Simulation summary

Calculations on CuSr2O2Cl (R-3m) with GGA-PBEsol yield a G_H of 20.08 GPa, an aggregate Young's modulus Y (VRH) of 53.76 GPa, a stiffness matrix element C11 of 88.67 GPa, a stiffness matrix element C12 of 46.15 GPa and a stiffness matrix element C13 of 36.32 GPa.

Calculations on zinc-blende gallium nitride (F-43m) (at 12 GPa) with PET-OMAD-S (machine-learned potential) yield a G_H of 101.0 GPa, an aggregate Young's modulus Y (VRH) of 264.8 GPa, a stiffness matrix element C11 of 310.5 GPa, a stiffness matrix element C12 of 194.4 GPa, a stiffness matrix element C44 of 146.4 GPa and a Poisson's ratio ν_H in the Hill approximation of 0.311. As measured, GaN (F-43m) has a Young's modulus of 293 GPa (film, Berkovich nanoindentation), a C12 of 149 GPa (film, 515 nm, 295 K, surface Brillouin scattering) and a C44 of 157.7 GPa (film, 515 nm, 295 K, surface Brillouin scattering). As measured, GaN (F-43m) at ambient pressure has a C11 of 285 GPa (4.7 K, picosecond acoustics). As measured, GaN (P63mc) at ambient pressure has a shear modulus of 123 GPa (isotropic average of measured elastic constants). As measured, GaN (wurtzite, P63mc) at ambient pressure has a Poisson's ratio of 0.23.

Calculations on SnB2TiS6 (R-3) with SevenNet-l3i5 (machine-learned potential) yield a G_H of 19.71 GPa, an aggregate Young's modulus Y (VRH) of 51.39 GPa, a stiffness matrix element C11 of 91.52 GPa, a stiffness matrix element C12 of 37.94 GPa, a stiffness matrix element C13 of 26.01 GPa and a stiffness matrix element C33 of 51.12 GPa.

Calculations on RbTlSe (R3m) with MACE-MPA-0 (machine-learned potential) yield a G_H of 7.42 GPa, an aggregate Young's modulus Y (VRH) of 18.95 GPa, a stiffness matrix element C11 of 21.59 GPa, a stiffness matrix element C12 of 6.85 GPa, a stiffness matrix element C13 of 11.69 GPa and a stiffness matrix element C33 of 25.85 GPa.

Calculations on InHg2CuSe4 (I-42m) with PET-OMat-S (machine-learned potential) yield a G_H of 17.39 GPa, an aggregate Young's modulus Y (VRH) of 46.40 GPa, a stiffness matrix element C11 of 59.55 GPa, a stiffness matrix element C12 of 39.20 GPa, a stiffness matrix element C13 of 40.38 GPa and a stiffness matrix element C33 of 59.79 GPa.

Calculations on Cd2SrK2S4 (C2/m) with PET-OMat-S+D3(BJ) (machine-learned potential) yield a G_H of 13.95 GPa, an aggregate Young's modulus Y (VRH) of 35.84 GPa, a highest Γ-point phonon frequency of the simulation cell of 298.7 cm⁻¹, a Poisson's ratio ν_H in the Hill approximation of 0.285, a v_L (polycrystal) of 3.598 km s⁻¹ and a polycrystalline shear wave velocity of 1.974 km s⁻¹.

Calculations on Sn7S3Se4 (R3m) with GGA-PBEsol yield a G_H of 30.96 GPa, an aggregate Young's modulus Y (VRH) of 78.82 GPa, a stiffness matrix element C11 of 97.98 GPa, a stiffness matrix element C12 of 31.59 GPa, a stiffness matrix element C13 of 45.10 GPa and a stiffness matrix element C33 of 80.79 GPa.

Calculations on Li2CsKS2 (P4mm) with PET-MAD-S 1.6 (machine-learned potential) yield a G_H of 14.59 GPa, an aggregate Young's modulus Y (VRH) of 36.05 GPa, a stiffness matrix element C11 of 50.75 GPa, a stiffness matrix element C12 of 8.50 GPa, a stiffness matrix element C13 of 13.38 GPa and a stiffness matrix element C33 of 34.23 GPa.

Calculations on MoAgNi2 (I-4m2) with MACE-MPA-0 (machine-learned potential) yield a G_H of 46.72 GPa, an aggregate Young's modulus Y (VRH) of 129.0 GPa, a stiffness matrix element C11 of 199.9 GPa, a stiffness matrix element C12 of 181.1 GPa, a stiffness matrix element C13 of 149.1 GPa and a stiffness matrix element C33 of 266.4 GPa.

With SevenNet-l3i5 (machine-learned potential), we obtain for Lu2ScSn3O6 (C2/m) a G_H of 50.44 GPa, an aggregate Young's modulus Y (VRH) of 130.7 GPa, a highest Γ-point phonon frequency of the simulation cell of 543.8 cm⁻¹, an alloy formation enthalpy from the R-3m parent compounds ScSnO2 and LuSnO2 of -1.012 meV atom⁻¹, a Poisson's ratio ν_H in the Hill approximation of 0.295 and a v_L (polycrystal) of 4.870 km s⁻¹.

With r²SCAN, we obtain for TeO2 (P212121) a G_H of 29.70 GPa, an aggregate Young's modulus Y (VRH) of 65.92 GPa, a Poisson's ratio ν_H in the Hill approximation of 0.110, a v_L (polycrystal) of 3.467 km s⁻¹ and a polycrystalline shear wave velocity of 2.296 km s⁻¹. Experimentally, TeO2 (P41212) has a Young's modulus of 45 GPa and a transverse speed of sound of 0.62 km/s (slow shear wave). Experimentally, TeO2 (amorphous) has a shear modulus of 20.6 GPa (298 K, ultrasonic) and a Poisson's ratio of 0.233 (298 K, ultrasonic). Experimentally, TeO2 (tetragonal, P41212) has a longitudinal speed of sound of 3.472 km/s (293 K, Hill average from single-crystal constants, ultrasonic pulse).

With HSE, we obtain for In2B2AsSb3 (P-4m2) a G_H of 41.34 GPa, an aggregate Young's modulus Y (VRH) of 103.9 GPa, a stiffness matrix element C11 of 132.4 GPa, a stiffness matrix element C12 of 27.78 GPa, a stiffness matrix element C13 of 48.63 GPa and a stiffness matrix element C33 of 127.6 GPa.

With PET-OMat-S (machine-learned potential), we obtain for MoHfSi2C4 (P3m1) a G_H of 62.80 GPa, an aggregate Young's modulus Y (VRH) of 169.2 GPa, a stiffness matrix element C11 of 305.9 GPa, a stiffness matrix element C12 of 103.7 GPa, a stiffness matrix element C13 of 115.7 GPa and a stiffness matrix element C33 of 383.8 GPa.

With GGA-PBEsol, we obtain for Mg3NF3 (Pm-3m) a G_H of 87.03 GPa, an aggregate Young's modulus Y (VRH) of 208.7 GPa, a stiffness matrix element C11 of 227.3 GPa, a stiffness matrix element C12 of 59.51 GPa and a stiffness matrix element C44 of 89.19 GPa.

With PET-OMat-S (machine-learned potential), we obtain for PdCo4Mn (P2/m) a G_H of 65.65 GPa, an aggregate Young's modulus Y (VRH) of 182.1 GPa, a Poisson's ratio ν_H in the Hill approximation of 0.387, a v_L (polycrystal) of 6.306 km s⁻¹, a polycrystalline shear wave velocity of 2.706 km s⁻¹ and a Debye temperature derived from elastic moduli of 394.9 K.

Calculations on Al7AgCa2 (P4mm) with PET-OMAD-S (machine-learned potential) yield a G_H of 30.96 GPa, an aggregate Young's modulus Y (VRH) of 79.33 GPa, a stiffness matrix element C11 of 87.49 GPa, a stiffness matrix element C12 of 42.96 GPa, a stiffness matrix element C13 of 41.89 GPa and a stiffness matrix element C33 of 120.8 GPa.

Calculations on Cd3Mg2SeTe4 (R3m) with PET-MAD-S 1.6 (machine-learned potential) yield a G_H of 12.96 GPa, an aggregate Young's modulus Y (VRH) of 34.95 GPa, a stiffness matrix element C11 of 59.42 GPa, a stiffness matrix element C12 of 29.04 GPa, a stiffness matrix element C13 of 26.15 GPa and a stiffness matrix element C33 of 64.40 GPa.

With PET-MAD-S 1.6 (machine-learned potential), we obtain for HfSiGe2O8 (Cmmm) a G_H of 142.3 GPa, an aggregate Young's modulus Y (VRH) of 357.1 GPa, a Poisson's ratio ν_H in the Hill approximation of 0.255, a v_L (polycrystal) of 7.946 km s⁻¹, a polycrystalline shear wave velocity of 4.558 km s⁻¹ and a Debye temperature derived from elastic moduli of 706.9 K.

Calculations on Hf3TaCN3 (P4/mmm) with MACE-MPA-0 (machine-learned potential) yield a G_H of 152.3 GPa, an aggregate Young's modulus Y (VRH) of 392.5 GPa, a stiffness matrix element C11 of 518.3 GPa, a stiffness matrix element C12 of 247.3 GPa, a stiffness matrix element C13 of 177.6 GPa and a stiffness matrix element C33 of 539.0 GPa.

With GGA-PBEsol, we obtain for Sc2Te3 (R-3c) a G_H of 24.55 GPa, an aggregate Young's modulus Y (VRH) of 63.58 GPa, a stiffness matrix element C11 of 76.31 GPa, a stiffness matrix element C12 of 32.91 GPa and a stiffness matrix element C13 of 40.92 GPa.

Calculations on Ag4LiF5 (I4/m) with SevenNet-0+D3(BJ) (machine-learned potential) (remark: doubtful: the cell is unstable against strain in DFT) yield a G_H of 11.66 GPa, an aggregate Young's modulus Y (VRH) of 32.23 GPa, a stiffness matrix element C11 of 70.66 GPa, a stiffness matrix element C12 of 46.58 GPa, a stiffness matrix element C13 of 34.94 GPa and a stiffness matrix element C33 of 49.06 GPa.

With PET-OMat-S (machine-learned potential), we obtain for Pd2YAl (P4/mmm) a G_H of 31.71 GPa, an aggregate Young's modulus Y (VRH) of 86.21 GPa, a stiffness matrix element C11 of 122.7 GPa, a stiffness matrix element C12 of 77.05 GPa, a stiffness matrix element C13 of 98.16 GPa and a stiffness matrix element C33 of 149.6 GPa.

With PET-MAD-S 1.6 (machine-learned potential), we obtain for SnMg2GeAs4 (I-4) a G_H of 25.11 GPa, an aggregate Young's modulus Y (VRH) of 65.21 GPa, a stiffness matrix element C11 of 78.03 GPa, a stiffness matrix element C12 of 42.54 GPa, a stiffness matrix element C13 of 43.96 GPa and a stiffness matrix element C33 of 69.07 GPa.

Calculations on HfSr2S4 (I4/mmm) with PET-OMat-S (machine-learned potential) yield a G_H of 28.72 GPa, an aggregate Young's modulus Y (VRH) of 74.48 GPa, a stiffness matrix element C11 of 124.5 GPa, a stiffness matrix element C12 of 23.36 GPa, a stiffness matrix element C13 of 34.80 GPa and a stiffness matrix element C33 of 114.0 GPa.

With MACE-MPA-0 (machine-learned potential), we obtain for Cu3Rh (P-6m2) a G_H of 56.18 GPa, an aggregate Young's modulus Y (VRH) of 149.7 GPa, a stiffness matrix element C11 of 238.4 GPa, a stiffness matrix element C12 of 132.6 GPa, a stiffness matrix element C13 of 87.60 GPa and a stiffness matrix element C33 of 250.7 GPa.

With PET-MAD-S 1.6 (machine-learned potential), we obtain for Ga2IrRu3Ca4Si2 (Fmm2) a G_H of 36.19 GPa, an aggregate Young's modulus Y (VRH) of 86.26 GPa, a highest Γ-point phonon frequency of the simulation cell of 390.9 cm⁻¹, an alloy formation enthalpy from the P4mm parent compounds Ca2Ir2GaSi and Ca2Ru2GaSi of -9.178 meV atom⁻¹, a Poisson's ratio ν_H in the Hill approximation of 0.192 and a v_L (polycrystal) of 4.111 km s⁻¹.

With HSE, we obtain for InRh3CaGe (P-6m2) a G_H of 54.87 GPa, an aggregate Young's modulus Y (VRH) of 143.8 GPa, a stiffness matrix element C11 of 159.2 GPa, a stiffness matrix element C12 of 83.00 GPa, a stiffness matrix element C13 of 105.5 GPa and a stiffness matrix element C33 of 286.6 GPa.

Calculations on W5Nb4 (P-3m1) with PET-OMat-S (machine-learned potential) yield a G_H of 72.19 GPa, an aggregate Young's modulus Y (VRH) of 196.3 GPa, a stiffness matrix element C11 of 323.6 GPa, a stiffness matrix element C12 of 182.6 GPa, a stiffness matrix element C13 of 190.9 GPa and a stiffness matrix element C33 of 320.2 GPa.

Calculations on BeCN2 (I-4m2) with PET-OMat-S (machine-learned potential) yield a G_H of 36.90 GPa, an aggregate Young's modulus Y (VRH) of 100.3 GPa, a stiffness matrix element C11 of 203.9 GPa, a stiffness matrix element C12 of 6.45 GPa, a stiffness matrix element C13 of 81.60 GPa and a stiffness matrix element C33 of 445.6 GPa.

Calculations on Sn2ScLiO6 (R3) with GGA-PBEsol yield a G_H of 74.12 GPa, an aggregate Young's modulus Y (VRH) of 189.4 GPa, a stiffness matrix element C11 of 248.1 GPa, a stiffness matrix element C12 of 103.4 GPa, a stiffness matrix element C13 of 88.89 GPa and a stiffness matrix element C33 of 223.0 GPa.

Calculations on Ca2CrMoO8 (I-4m2) with PET-OMAD-S (machine-learned potential) yield a G_H of 29.27 GPa, an aggregate Young's modulus Y (VRH) of 77.67 GPa, a highest Γ-point phonon frequency of the simulation cell of 926.2 cm⁻¹, an alloy formation enthalpy from the I41/amd parent compounds CaCrO4 and CaMoO4 of 1.216 meV atom⁻¹, a Poisson's ratio ν_H in the Hill approximation of 0.327 and a v_L (polycrystal) of 5.712 km s⁻¹.

With PET-OMAD-S (machine-learned potential), we obtain for SrBa (Pm-3m) a G_H of 5.63 GPa, an aggregate Young's modulus Y (VRH) of 14.27 GPa, a stiffness matrix element C11 of 13.92 GPa, a stiffness matrix element C12 of 8.36 GPa, a stiffness matrix element C44 of 9.01 GPa and a Poisson's ratio ν_H in the Hill approximation of 0.267.